First-principles data

Task: estimate the GFN1-xTB (tight binding) result for Pd7Zn [I4/mmm, #139].
Answer: lowest q = 0 optical phonon frequency ν_opt (minus sign if imaginary) 54.67 1/cm

Q: What does DFT-PBEsol give for Na2AsPS4 [P1, #1] (+1% uniaxial strain parallel to [001]) (remark: without LO-TO splitting)?
A: The highest phonon wavenumber at q = 0 (without LO–TO splitting) is 501 1/cm.

Q: What does Stillinger-Weber (force field) give for CdZnSeTe [I212121] (at 4 GPa) (remark: without LO-TO splitting)?
A: The highest phonon wavenumber at q = 0 (without LO–TO splitting) is 317 1/cm.

Q: What does DFT-PBEsol give for CsTl2NbSe4 [I-42m, #121]?
A: The second-order elastic constant C13 is 6.27 GPa, the second-order elastic constant C33 is 29.93 GPa, the second-order elastic constant C44 is 2.60 GPa, the νH is 0.359, the speed of sound (longitudinal, polycrystalline) is 2.119 km s⁻¹ and the aggregate shear-wave velocity VS is 0.994 km s⁻¹.

Task: estimate the DFT-PBEsol result for BaCaPF [P4/nmm, #129] (remark: doubtful).
Answer: hole eff. mass (directional harmonic avg.) 1.459 mₑ

Task: estimate the DFT-PBEsol result for InMoO4F [C2/m, #12] (-1.5% uniaxial strain parallel to [001]) (remark: without LO-TO splitting).
Answer: highest phonon wavenumber at q = 0 (without LO–TO splitting) 977 1/cm

Q: What does N12-SX give for Mg2AlGa3O8 [R-3m, #166] (sheared by +4.5% between the [11-20] and [1-100] axes)?
A: The calculated Eg is 5.66 eV.

Q: What does DFT-PBEsol give for YScRuAg [P4mm]?
A: The orientation-averaged ρλ product is 12.46 10⁻¹⁶ Ω m², the in-plane ρλ product is 15.50 10⁻¹⁶ Ω m², the ρ × λ parallel to the c axis is 8.947 10⁻¹⁶ Ω m², the νH is 0.322, the speed of sound (longitudinal, polycrystalline) is 4.594 km s⁻¹ and the aggregate shear-wave velocity VS is 2.352 km s⁻¹.

Task: estimate the GFN1-xTB (tight binding) result for TiPt2Se6 [P-3m1, #164] (at p = 8 GPa) (remark: without LO-TO splitting).
Answer: highest phonon wavenumber at q = 0 (without LO–TO splitting) 285 1/cm

Task: estimate the DFT-r2SCAN result for Sr2AgAuNi2Si4 [C222].
Answer: density ρ 6.492 g/cm³, average nearest-neighbor distance 2.624 angstrom, lattice parameter a 6.037 angstrom, length of lattice vector b 9.991 angstrom, c lattice constant 6.020 angstrom and mean Ni-site bond distance (CN = 4) 2.477 angstrom

Q: What does vdW-DF-cx give for InSbCl6 [P312, #149]?
A: The lowest q = 0 optical phonon frequency ν_opt (minus sign if imaginary) is 33.97 1/cm.

Task: estimate the SevenNet-l3i5 (machine-learned potential) result for MgZn3Se4 [P-4m2].
Answer: atomic volume 24.5 Å³ per atom

Task: estimate the PET-OMat-S (machine-learned potential) result for Sc2GaAlN4 [P2/m, #10] (+1% uniaxial strain parallel to [100]).
Answer: atomic volume 10.4 Å³ per atom

Task: estimate the DFT-r2SCAN result for Li2GeTe3 [Imm2, #44].
Answer: density ρ 4.273 g/cm³, average nearest-neighbor distance 2.624 angstrom, lattice parameter a 4.292 angstrom, length of lattice vector b 13.19 angstrom, c lattice constant 6.445 angstrom and mean Li-site bond distance (CN = 4) 2.745 angstrom

Task: estimate the PET-OMat-S (machine-learned potential) result for W2IrNi [Pmm2] (+3% uniaxial strain along [100], other dimensions held) (remark: without LO-TO splitting).
Answer: highest phonon wavenumber at q = 0 (without LO–TO splitting) 196 1/cm

Task: estimate the rSCAN result for Sc2CuZn3 [R-3m, #166].
Answer: calculated Eg 0.00 eV

Task: estimate the MACE-MPA-0 (machine-learned potential) result for Cu4AgIn [C2/m] (on the lattice of Au4AgIn) (remark: without LO-TO splitting).
Answer: highest phonon wavenumber at q = 0 (without LO–TO splitting) 126 1/cm

Task: estimate the DFT-r2SCAN result for Ca2Cu2Ga [C2/m, #12].
Answer: lattice parameter a 6.844 angstrom, length of lattice vector b 8.961 angstrom, c lattice constant 4.274 angstrom, density ρ 4.488 g/cm³, average nearest-neighbor distance 2.736 angstrom and average nearest-neighbor distance around Cu (CN = 10) 2.875 angstrom

Q: What does SG4 give for CaYCuZn [F-43m, #216]?
A: The formation energy from the elements is -0.15 eV atom⁻¹.

Task: estimate the HSE12s result for Pb5SSe4 [C2/m, #12].
Answer: atomic volume 28.7 Å³ per atom

Q: What does TM give for Fr2Ga2Bi2O [C2/m, #12]?
A: The atomic volume is 32.1 Å³ per atom.

Q: What does DFT-PBEsol give for ScAg5 [P4/mmm] (remark: without LO-TO splitting)?
A: The highest phonon wavenumber at q = 0 (without LO–TO splitting) is 203 1/cm.

Q: What does rVV10 give for NaInP2Se3S3 [P1, #1]?
A: The lowest q = 0 optical phonon frequency ν_opt (minus sign if imaginary) is 33.69 1/cm.

Task: estimate the MS-B86bl result for B1 CdSe (under biaxial strain of +2% in the (001) plane, other dimensions fixed).
Answer: N(E) within ~0.2 eV of EF 0.273 states/eV per atom, average Fermi velocity 3.395 10⁵ m/s, strain energy Es 6.838 meV atom⁻¹ and average in-plane stress (tensile positive) 2.564 GPa

Q: What does r2SCAN+D3(BJ) give for PtNiS4 [P2/m, #10] (remark: doubtful)?
A: The lattice parameter a is 4.970 angstrom.

Q: What does rVV10 give for MgSiO3 [P21/m, #11]?
A: The Voigt–Reuss–Hill shear modulus is 37.56 GPa, the VRH Young's modulus is 96.28 GPa and the νH is 0.281.
Experiment gives MgSiO3 (orthorhombic) a Poisson's ratio of 0.216 (single crystal, 298 K, Hill average from single-crystal elastic constants, Brillouin scattering). Experiment gives MgSiO3 (perovskite, Pnma) a shear modulus of 177 GPa (298 K, Brillouin scattering). Experiment gives MgSiO3 (phase not stated) a Young's modulus of 90 GPa (ceramic).

Q: What does DFT-PBEsol give for AuPd2Zn [P4/mmm, #123]?
A: The Voigt–Reuss–Hill shear modulus is 39.94 GPa, the VRH Young's modulus is 111.3 GPa, the second-order elastic constant C11 is 222.0 GPa, the second-order elastic constant C12 is 122.8 GPa, the second-order elastic constant C13 is 173.8 GPa and the second-order elastic constant C33 is 194.4 GPa.

Q: What does DD-RSH-CAM give for SrO2 [C2/c]?
A: The calculated minimum direct band gap is 7.795 eV.

Task: estimate the PET-OMAD-S (machine-learned potential) result for MgTiRhGa [F-43m, #216].
Answer: formation energy from the elements -0.50 eV atom⁻¹

Task: estimate the LAK result for CsZnP [P-6m2, #187].
Answer: formation energy from the elements -0.57 eV atom⁻¹

Task: estimate the DFT-PBEsol result for Sr4BaO5 [I4/mmm, #139].
Answer: B0 88 GPa

Q: What does DFT-r2SCAN give for AlAs [P42/mnm]?
A: The atomic volume is 23.9 Å³ per atom.
Measurements on AlAs (F-43m) find a volume of 22.67 Å³/atom (diffraction).